DFT results

Formula; Space group; System; Method; Result; observed
YGe2TaO8; I-4m2; neutral Ge vacancy (site 2 of 2), 36-atom cell; DFT (LDA); "theoretical widest DOS gap near the Fermi level EF 2.779 eV; theoretical E_LUMO − E_HOMO 0.034 eV"; -
O6 Sn2 Zr1; P-31m; neutral Sn self-interstitial (Sn_i), periodic cell with 27 atoms; TASK; "theoretical widest DOS gap near the Fermi level EF 1.917 eV; theoretical E_LUMO − E_HOMO 1.232 eV"; -
Mn1 O4 Pd1; P21/c; -; hybrid DFT (HSE06); "theoretical widest DOS gap near the Fermi level EF 1.468 eV; theoretical E_LUMO − E_HOMO 1.468 eV; largest atomic spin magnetic moment 2.882 Bohr magnetons"; -
triclinic bismuth niobate; -; Lu at the Bi position (Lu_Bi) (6-fold site), 1 of 4 replaced; DFT (PBEsol); "theoretical widest DOS gap near the Fermi level EF 2.501 eV; theoretical E_LUMO − E_HOMO 2.501 eV"; undoped BiNbO4 (P-1): band gap = 3.36 eV (powder, diffuse reflectance)